NdAlSi (I41md): calculated and measured properties

### Net moment
| source | value | notes |
|---|---|---|
| DFT (PBE) | 1.142 μB/atom | calculated |
| measured | 0.9667 μB | saturation moment per atom, noncentrosymmetric tetragonal I4_1md, single crystal, in a saturating field, 2 K, magnetometry |

### Lattice constant a
| source | value | notes |
|---|---|---|
| DFT (PBE) | 4.256 Å | calculated |
| measured | 4.197 Å | single crystal, 100 K, single-crystal neutron diffraction |

### Lattice constant c
| source | value | notes |
|---|---|---|
| DFT (PBE) | 14.58 Å | calculated |
| measured | 14.492 Å | single crystal, 100 K, single-crystal neutron diffraction |